DFT results

[r2SCAN+rVV10] Zr2GeTe2 in #166: net magnetic moment = 0.00 μB per atom
[r²SCAN] NaGaS2 in I-42d: static dielectric constant = 7.9
[r2SCAN+D4] IrTe6Br3 in #167: net magnetic moment = 0.00 μB per atom
[r²SCAN] CaNiCuP2 in #119: volume = 14.6 Å³ per atom
[r2SCAN+rVV10] Ca2AlSiI in R3m: width of the hyperbolic range of photon energy = 0.00 eV, chroma C* = 13, lightness L* = 67, redness a* = -6, yellowness b* = -12, share of sunlight that a flat surface absorbs = 62 %
[HSE06] AcOF in #166: calculated least direct gap = 5.88 eV
[r²SCAN] Cs2Cd3As3 in #129: formation energy = -0.43 eV per atom
[r2SCAN+rVV10] Rb2AgRhI6 in #164 (remark: without LO-TO splitting): highest zone-center phonon frequency = 195 cm⁻¹
[PBEsol, fully quasi-harmonic] ScNiC2 in P4/nmm: mean linear thermal expansion at 300 K in the full quasi-harmonic approximation by PBEsol = 9.4 10⁻⁶/K
[HSE06] KCuO in #139: net magnetic moment = 0.00 μB per atom
[r²SCAN] BaZn4As3 in #123, no spin: formation energy = -0.47 eV per atom
[linear response in PBEsol] LiScSi in #129: electron-phonon coupling λ = 0.18
[PBEsol] HfVP in #139, wavelength: 450, thickness: 10: chroma C* = 1, share of sunlight that a flat surface absorbs = 41 %, transmittance of daylight through a film 10 nm thick = 18 %, width of the hyperbolic range of photon energy = 0.00 eV, contrast of the reflectance between polarisations at 450 nm = 4 points
[r2SCAN+rVV10] Ba2AuBi in #225: formation energy = -1.03 eV per atom
[r²SCAN] BPS4 in #82: calculated band gap = 2.82 eV [experiment: BPS4 (alloy, Ibam): band gap 3.3 eV (UV-vis-NIR spectroscopy)]
[an independent-particle absorption spectrum (r2SCAN, shifted to HSE06's gap)] Rb4HgAs2 in #166 (remark: by direct transitions alone, 0.80 eV above the indirect gap): photon energy at which absorption reaches 1 per μm = 1.99 eV
[r²SCAN] Zn(OH)F in #9: formation energy = -1.69 eV per atom
[PBEsol] TaNb2GaB4 in #187: net magnetic moment = 0.00 μB per atom
[r²SCAN] Li9Sr2Cu2N5 in #65, temperature: 300: mean lattice thermal conductivity with one isotope of each element at 300 K by the Boltzmann equation in r2SCAN = 6.76 W/(m K), share of the heat-carrying phonons' scattering that is by four-phonon collisions at 300 K by the Boltzmann equation in r2SCAN = 13 %, free path beyond which half of the heat is carried at 300 K by the Boltzmann equation in r2SCAN = 12.2 nm
[r2SCAN+D4] Hg7Br4 in #10: formation energy = -0.32 eV per atom
[HSE06] Rb2PdCl6 in #164: calculated least direct gap = 2.44 eV
[r²SCAN] Ba4PtGa2 in #164: formation energy = -0.58 eV per atom
[r²SCAN] ScMgB in #164: phonon-limited resistivity at 300 K along the best direction in r2SCAN = 15.29 μΩ cm
[r2SCAN+rVV10] BaSiO3 in #62: net magnetic moment = 0.00 μB per atom